According to HSEsol, In6N2AsPSb2 (Cm) has a density of states within about 0.4 eV of the Fermi level of 0.131 states/eV per atom and an energy of mixing from In3NAsSb and In3NPSb in the P3m1 structure of 0.374 meV/atom. At the r²SCAN level, Cu substituting for Rh in HfRhNi4 (F-43m) (1 in 4) shows a density of states within about 0.4 eV of the Fermi level of 1.059 states/eV per atom. According to MS-B86bl, an aluminum atom occupying a magnesium lattice site in tetragonal MgV$_2$O$_4$ (I4$_1$/amd, No. 141) (1 in 4) (remark: not the ground state) has a density of states within about 0.4 eV of the Fermi level of 0.343 states/eV per atom, a spin polarisation near the Fermi level of 99.83 %, a net spin moment of the cell of 17 μB and a largest spin moment on one atom of 1.969 μB. According to r2SCAN+SOC, Ge substituting for Al in Sc9ZrAl2 (P4/mmm) (1 in 4) has a density of states within about 0.4 eV of the Fermi level of 1.277 states/eV per atom. At the SCAN+rVV10 level, Mg2ZrRh (C2/m) shows a density of states within about 0.4 eV of the Fermi level of 0.516 states/eV per atom. According to r2SCAN+D3(BJ), a neutral Ti-on-Pd antisite in Ti2Pt3Pd3 (P63/mmc) (48-atom cell) has a density of states within about 0.4 eV of the Fermi level of 0.438 states/eV per atom. According to r2SCAN+SOC, a neutral Sr interstitial in SrAu3Ge (C2/m) (30-atom cell) (remark: doubtful: the average over energy may be far from the value at the Fermi level itself, and can even change the other way) has a density of states within about 0.4 eV of the Fermi level of 0.363 states/eV per atom. At the r²SCAN level, a rhenium atom occupying a tin lattice site in NiAs-type SnCu (P6$_3$/mmc, No. 194) (1 in 16) shows a density of states within about 0.4 eV of the Fermi level of 0.395 states/eV per atom. According to GGA-PBEsol, rhombohedral Be$_3$Nb (R$\bar{3}$m, No. 166) has a density of states within about 0.4 eV of the Fermi level of 0.333 states/eV per atom. At the r2SCAN+SOC level, a niobium atom occupying a scandium lattice site in tetragonal Sc$_2$RuPd (P4/mmm, No. 123) (1 in 16) shows a density of states within about 0.4 eV of the Fermi level of 0.403 states/eV per atom. According to HSE12, tetragonal Ir$_4$Zn$_3$Si (I4/mmm, No. 139) has a density of states within about 0.4 eV of the Fermi level of 0.186 states/eV per atom. At the r²SCAN level, a palladium atom occupying a nickel lattice site (site 1 of 4) in trigonal IrPt$_4$Ni$_7$ (P$\bar{3}$m1, No. 164) (14.3% Pd) shows a density of states within about 0.4 eV of the Fermi level of 1.013 states/eV per atom, a spin polarisation near the Fermi level of -41.68 %, a net spin moment of the cell of 6.238 μB and a largest spin moment on one atom of 0.929 μB. According to rev-vdW-DF2, a neutral H interstitial in PdBiTe (P213) (24-atom cell) has a density of states within about 0.4 eV of the Fermi level of 0.435 states/eV per atom. At the r2SCAN+rVV10 level, a chromium atom occupying a cobalt lattice site in β-cobalt aluminide (1 in 16) (remark: doubtful) shows a density of states within about 0.4 eV of the Fermi level of 0.318 states/eV per atom, a spin polarisation near the Fermi level of 35.95 %, a net spin moment of the cell of 5.795 μB and a largest spin moment on one atom of 2.842 μB. According to rev-vdW-DF2, a neutral iridium vacancy in orthorhombic Sr$_2$IrAuIn$_4$ (Amm2, No. 38) (32-atom cell) has a density of states within about 0.4 eV of the Fermi level of 0.492 states/eV per atom. According to GGA-PBEsol, tetragonal Ca$_2$ScPd$_3$As$_4$ (P$\bar{4}$m2, No. 115) has a density of states within about 0.4 eV of the Fermi level of 0.375 states/eV per atom. According to r²SCAN, trigonal TiPd$_7$Cu$_4$ (P$\bar{3}$m1, No. 164) has a density of states within about 0.4 eV of the Fermi level of 0.587 states/eV per atom. At the GGA-PBEsol level, a neutral lead-on-ytterbium antisite in orthorhombic YbCuPbSe$_3$ (Cmcm, No. 63) (36-atom cell) shows a density of states within about 0.4 eV of the Fermi level of 1.871 states/eV per atom. According to r²SCAN, Al substituting for Ge (site 2 of 3) in La2PdAu3Ge4 (P-4m2) (1 in 16) has a density of states within about 0.4 eV of the Fermi level of 0.409 states/eV per atom. At the AM05 level, a neutral Ge vacancy (site 1 of 3) in Ca2Pt3PdGe4 (P-4m2) (30-atom cell) shows a density of states within about 0.4 eV of the Fermi level of 0.517 states/eV per atom. According to GGA-PBEsol, PdCuZn2 (Fm-3m) has a density of states within about 0.4 eV of the Fermi level of 0.313 states/eV per atom. According to r2SCAN+SOC, a hafnium atom occupying a titanium lattice site in tetragonal TiRh$_4$Zn$_2$Al (P4/mmm, No. 123) (1 in 4) has a density of states within about 0.4 eV of the Fermi level of 0.240 states/eV per atom. According to r²SCAN, hexagonal Fe$_3$S$_4$ (iron(II,III) sulfide) (P6$_3$/m, No. 176) has a density of states within about 0.4 eV of the Fermi level of 0.884 states/eV per atom, a spin polarisation near the Fermi level of -1.64 % and a largest spin moment on one atom of 3.223 μB. As measured, Fe3S4 (Fd-3m) has an ordered moment of 3.25 μB (for Fe, 10 K, neutron powder diffraction). At the GGA-PBEsol level, a neutral hydrogen interstitial in orthorhombic Ni$_2$PO$_5$ (Fddd, No. 70) (32-atom cell) shows a density of states within about 0.4 eV of the Fermi level of 0.222 states/eV per atom, a spin polarisation near the Fermi level of 4.50 %, a net spin moment of the cell of 0.446 μB and a largest spin moment on one atom of 1.352 μB. According to r²SCAN, a neutral platinum vacancy in cubic RuPtAgAl (F$\bar{4}$3m, No. 216) (32-atom cell) has a density of states within about 0.4 eV of the Fermi level of 0.804 states/eV per atom. According to r2SCAN+SOC, monoclinic IrSn$_4$ (C2/m, No. 12) has a density of states within about 0.4 eV of the Fermi level of 0.330 states/eV per atom. At the GGA-PBEsol level, a zinc atom occupying a cobalt lattice site in hexagonal LaCoNi (P$\bar{6}$m2, No. 187) (1 in 8) shows a density of states within about 0.4 eV of the Fermi level of 1.056 states/eV per atom, a spin polarisation near the Fermi level of -6.88 %, a net spin moment of the cell of 1.475 μB and a largest spin moment on one atom of 0.441 μB. According to GGA-PBEsol, a titanium atom occupying a zirconium lattice site (site 1 of 2) in monoclinic Zr$_3$Ta$_4$C$_7$ (C2/m, No. 12) (1 in 9) has a density of states within about 0.4 eV of the Fermi level of 0.276 states/eV per atom. According to HSE12, a sulfur atom occupying a nitrogen lattice site (next to 2 Ti and 4 V) in monoclinic Zr$_2$Ti$_3$V$_3$N$_4$ (Pm, No. 6) (1 in 8) has a density of states within about 0.4 eV of the Fermi level of 0.335 states/eV per atom. According to DFT-LDA, a neutral hydrogen interstitial in tetragonal TiMo$_8$ (I4/mmm, No. 139) (27-atom cell) has a density of states within about 0.4 eV of the Fermi level of 0.585 states/eV per atom. At the GAM level, a neutral nitrogen interstitial in tetragonal La$_8$SiGe$_5$ (I$\bar{4}$, No. 82) (28-atom cell) (remark: doubtful: the average over energy may be far from the value at the Fermi level itself, and can even change the other way) shows a density of states within about 0.4 eV of the Fermi level of 0.872 states/eV per atom. According to GGA-PBEsol, a calcium atom occupying a titanium lattice site (6-fold site) in hexagonal TiO (titanium monoxide) (P$\bar{6}$2m, No. 189) (1 in 18) has a density of states within about 0.4 eV of the Fermi level of 0.180 states/eV per atom.